| Compound | Symmetry | System | lab value | Method | Result |
|---|---|---|---|---|---|
| Ga3PAs2 | Imm2 | - | - | PBEsol | lattice parameter a 3.950 Å; b lattice parameter 11.85 Å; unit cell dimension c 5.582 Å; crystallographic density Dx 4.960 g/cm³; average nearest-neighbor distance 2.388 Å |
| SnSiO₄ | #65 | +0.5% axial strain in the [100] direction | - | PBE | lattice parameter a 6.360 Å; b lattice parameter 6.508 Å; unit cell dimension c 2.972 Å; crystallographic density Dx 5.691 g/cm³; average nearest-neighbor distance 1.858 Å; min. Si–1NN distance 1.784 Å |
| Fe5Ni | Cmmm | at 7.5 GPa | - | PBEsol | lattice parameter a 2.831 Å; b lattice parameter 11.70 Å; unit cell dimension c 3.911 Å; crystallographic density Dx 8.667 g/cm³; average nearest-neighbor distance 2.401 Å; mean distance between the iron site and the 14 closest atoms 2.571 Å |
| Ti₂WHfSi₄ | #6 | - | - | r2SCAN | lattice parameter a 5.007 Å; b lattice parameter 3.694 Å; unit cell dimension c 6.505 Å; crystallographic density Dx 7.873 g/cm³; average nearest-neighbor distance 2.486 Å; conventional-cell β 90.13 degrees |
| zinc-blende CdS | F-43m | +0.75% biaxial strain in the (111) plane | unstrained CdS (cubic, F-43m): density 4.82 g/cm³; unstrained CdS (zincblende, F-43m): a = 5.82 Å (300 K) | PBEsol | lattice parameter a 5.849 Å; crystallographic density Dx 4.797 g/cm³; average nearest-neighbor distance 2.530 Å; min. S–1NN distance 2.530 Å; maximum distance from S to its first-shell neighbors 2.534 Å; out-of-plane strain normal to (111) -0.681 % |
| Zn₂PCl | #156 | - | - | r²SCAN+D3(BJ) | lattice parameter a 3.934 Å; unit cell dimension c 6.544 Å; crystallographic density Dx 3.734 g/cm³; average nearest-neighbor distance 2.322 Å |
| μ-Nb6Fe7 | R-3m | -1% biaxial strain in the (0001) plane | - | PBE | lattice parameter a 4.818 Å; unit cell dimension c 26.84 Å; crystallographic density Dx 8.754 g/cm³; average nearest-neighbor distance 2.555 Å; min. Fe–1NN distance 2.406 Å; maximum distance from Fe to its first-shell neighbors 2.887 Å |
| MnRb₂Ge₂O₆ | #20 | - | - | PBE+U | lattice parameter a 6.771 Å; b lattice parameter 10.29 Å; unit cell dimension c 11.21 Å |
| InScY₆N₈ | #10 | (001) biaxial strain, ε = +0.5% | - | PBE | lattice parameter a 5.977 Å; b lattice parameter 3.442 Å; unit cell dimension c 11.23 Å; crystallographic density Dx 5.873 g/cm³; average nearest-neighbor distance 2.401 Å; min. N–1NN distance 2.346 Å |
| AlB₃N₄ | #44 | at 1 GPa | - | PBE+D3(BJ) | lattice parameter a 2.635 Å; b lattice parameter 12.87 Å; unit cell dimension c 4.701 Å; crystallographic density Dx 2.406 g/cm³; average nearest-neighbor distance 1.498 Å; min. N–1NN distance 1.365 Å |
| MnSe | #194 | +0.5% axial strain in the [0001] direction | unstrained MnSe (NiAs type, P63/mmc): a = 3.87, c = 6.3 Å (powder, 4.2 K, neutron diffraction); unstrained MnSe (cubic, Fm-3m): density 5.45 g/cm³ (298 K) | PBEsol | lattice parameter a 3.674 Å; unit cell dimension c 6.077 Å; crystallographic density Dx 6.262 g/cm³; average nearest-neighbor distance 2.609 Å; min. Se–1NN distance 2.609 Å; maximum distance from Se to its first-shell neighbors 2.609 Å |
| SnZrSe4 | I-4 | +1% biaxial strain in the (001) plane | - | r2SCAN | lattice parameter a 6.082 Å; unit cell dimension c 10.78 Å; crystallographic density Dx 4.380 g/cm³; average nearest-neighbor distance 2.547 Å; min. Se–1NN distance 2.547 Å; maximum distance from Se to its first-shell neighbors 2.550 Å |
| TlFeSi2O6 | C222 | - | - | PBE+U | lattice parameter a 5.624 Å; b lattice parameter 9.881 Å; unit cell dimension c 5.740 Å |
| 1T-HfS2 | P-3m1 | +1.5% biaxial strain in the (0001) plane | unstrained HfS2 (hexagonal, P-3m1): density 6.03 g/cm³ (theoretical density); unstrained HfS2 (octahedral coordination, P-3m1): a = 3.635, c = 5.837 Å | PBE+D3(BJ) | lattice parameter a 3.652 Å; unit cell dimension c 5.721 Å; crystallographic density Dx 6.095 g/cm³; average nearest-neighbor distance 2.547 Å; min. S–1NN distance 2.547 Å; maximum distance from S to its first-shell neighbors 2.547 Å |
| NiSi₃P₄ | #121 | (110) biaxial strain, ε = -0.75% | unstrained NiSi3P4 (I-42m): a = 5.16, c = 10.35 Å | PBEsol | lattice parameter a 5.157 Å; unit cell dimension c 10.28 Å; crystallographic density Dx 3.243 g/cm³; average nearest-neighbor distance 2.182 Å; min. P–1NN distance 2.136 Å; maximum distance from P to its first-shell neighbors 2.276 Å |
| hexagonal-diamond Ge | - | +3% axial strain in the [11-20] direction | Ge (P63/mmc): a = 3.986, c = 6.577 Å (nanostructure, synchrotron X-ray diffraction); unstrained Ge (α, Fd-3m): density 5.32 g/cm³ | PBE | lattice parameter a 4.067 Å; unit cell dimension c 6.668 Å; crystallographic density Dx 4.963 g/cm³; average nearest-neighbor distance 2.493 Å; min. Ge–1NN distance 2.493 Å; maximum distance from Ge to its first-shell neighbors 2.517 Å |
| Sn₂GaHgO₆ | #146 | (0001) biaxial strain, ε = +2% | - | PBEsol | lattice parameter a 5.628 Å; unit cell dimension c 13.82 Å; crystallographic density Dx 7.932 g/cm³; average nearest-neighbor distance 2.095 Å; min. O–1NN distance 2.008 Å; maximum distance from O to its first-shell neighbors 2.275 Å |
| V₂TaHfSi₄ | #47 | - | - | PBEsol | lattice parameter a 3.458 Å; b lattice parameter 4.453 Å; unit cell dimension c 7.529 Å; crystallographic density Dx 8.215 g/cm³; average nearest-neighbor distance 2.530 Å |
| NiFeO₂ | #12 | - | - | PBEsol | lattice parameter a 5.349 Å; b lattice parameter 2.841 Å; unit cell dimension c 4.990 Å; crystallographic density Dx 6.704 g/cm³; average nearest-neighbor distance 2.059 Å; conventional-cell β 106.8 degrees |
| NbAlMg₄O₈ | #82 | - | - | PBE | lattice parameter a 7.210 Å; unit cell dimension c 6.943 Å; crystallographic density Dx 3.175 g/cm³; average nearest-neighbor distance 1.863 Å |
| Mn5InO7 | P63/mmc | - | - | PBE+U | lattice parameter a 3.481 Å; unit cell dimension c 33.34 Å |
| BiZnPbCl | #187 | - | - | rev-vdW-DF2 | lattice parameter a 3.518 Å; unit cell dimension c 20.71 Å; crystallographic density Dx 7.735 g/cm³; average nearest-neighbor distance 2.871 Å; min. Zn–1NN distance 2.332 Å; maximum distance from Zn to its first-shell neighbors 2.450 Å |
| YLiPCl | #160 | - | - | PBE+D3(BJ) | lattice parameter a 3.945 Å; unit cell dimension c 18.89 Å; crystallographic density Dx 3.174 g/cm³; average nearest-neighbor distance 2.643 Å; min. Li–1NN distance 2.516 Å; maximum distance from Li to its first-shell neighbors 2.516 Å |
| CrCu₂GeO₅ | #129 | - | - | PBE+U | lattice parameter a 6.987 Å; unit cell dimension c 4.185 Å |